Computed values

Formula; Space group; System; Functional; Result; expt.
ordered chalcopyrite ZnSnP₂; -; -; HSE06; computed band gap 1.69 eV; band gap = 1.45 eV (298 K)
BeAl2O4; Pnma; -; HSEsol; "isotropic shear modulus 167 GPa; isotropic Young's modulus 408 GPa; isotropic Poisson's ratio 0.222; elastic constant C11 457 GPa; elastic constant C12 132 GPa; elastic constant C13 118 GPa"; shear modulus = 160 GPa (chrysoberyl, single crystal, 298 K, isotropic average), Young's modulus = 446 GPa, Poisson's ratio = 0.3
Ba3Dy2P4S16; Pbcn; -; PBEsol; "lattice constant a 18.908 Å; lattice constant b 10.194 Å; lattice constant c 12.507 Å"; a = 19.112, b = 10.265, c = 12.602 Å (293 K, diffraction, on the paper's own axes)
Sn₂P₂Se₆; P2₁/c; -; PBE; volume 27.2 Å³/atom; volume = 25.23 Å³/atom (diffraction)
delafossite AgInO₂; R3̄m; single point on the r2SCAN geometry; PBE0; computed band gap 2.32 eV; band gap = 2.05 eV (3-layer polytype, powder, diffuse reflectance)
vysotskite (PdS); P42/m; -; rev-vdW-DF2; "lattice constant a 6.473 Å; lattice constant c 6.644 Å"; a = 6.429, c = 6.608 Å (PdS type, tP16)
BaTiSi₃O₉; P6̄c2; -; rVV10; "isotropic shear modulus 56.3 GPa; isotropic Young's modulus 145 GPa; isotropic Poisson's ratio 0.288; elastic constant C11 183 GPa; elastic constant C12 67.0 GPa; elastic constant C13 80.5 GPa"; -
ErAu₂; I4/mmm; -; revPBE+D3; "lattice constant a 3.638 Å; lattice constant c 8.914 Å"; a = 3.662, c = 8.92 Å (diffraction)
CeB₄; P4/mbm; -; rVV10; energy of formation -0.59 eV/atom; -
PbAlO(BO3); Pnma; -; r²SCAN+D3; "isotropic shear modulus 55.4 GPa; isotropic Young's modulus 139 GPa; isotropic Poisson's ratio 0.250; elastic constant C11 93.7 GPa; elastic constant C12 39.9 GPa; elastic constant C13 91.3 GPa"; -
Li₂Pd₃B; P4₃32; -; rVV10; energy of formation -0.42 eV/atom; -
MnAl₂O₄ spinel; -; -; revTPSS; volume 9.9 Å³/atom; -